In experiments on LaS2 (Pnma), the volume is 22.93 Å³/atom (diffraction). r²SCAN+SOC gives orthorhombic lanthanum sulfide (LaS2) (Immm) a mean atomic volume of 26.7 Å³ per atom.
Measurements on unstrained Ir (Fm-3m) find a volume of 14.15 Å³/atom (diffraction). rMS-RPBEl predicts that fcc Ir (Fm-3m) (+0.8% axial strain in the [110] direction) has a mean atomic volume of 14.0 Å³ per atom.
rigid-ion Morse (force field) gives tetragonal Ge1 O4 Sn1 (I-4m2) (-0.8% isotropic strain within the (001) plane) a mean atomic volume of 11.6 Å³ per atom.
MACE-MPA-0+D3(BJ) (machine-learned potential) predicts that rhombohedral aluminum selenide (AlSe) (R3m) has a mean atomic volume of 24.5 Å³ per atom.
r2SCAN predicts that Nb8Cr (I4/mmm) has a mean atomic volume of 17.3 Å³ per atom.
PBEsol gives trigonal titanium molybdenum nitride (TiMo3N4) (P-3m1) a mean atomic volume of 9.7 Å³ per atom.
LDA predicts that trigonal C1 N3 Nb1 Ta3 (P3m1) has a mean atomic volume of 10.7 Å³ per atom.
optB88-vdW predicts that tetragonal intermetallic Y3ZnCu2 (P4/mmm) has a mean atomic volume of 21.3 Å³ per atom.
SevenNet-0 (machine-learned potential) gives trigonal rubidium lithium platinum fluoride (RbLiPtF6) (P312) a mean atomic volume of 17.1 Å³ per atom.
TM predicts that cubic zirconium aluminum nitride (Zr4AlN3) (Pm-3m) has a mean atomic volume of 14.0 Å³ per atom.
PBEsol predicts that rhombohedral Al4 B1 N1 Sb4 (R3m) has a mean atomic volume of 22.6 Å³ per atom.
PET-OMat-S (machine-learned potential) gives rhombohedral S1 Sc2 Se1 (R3m) a mean atomic volume of 19.2 Å³ per atom.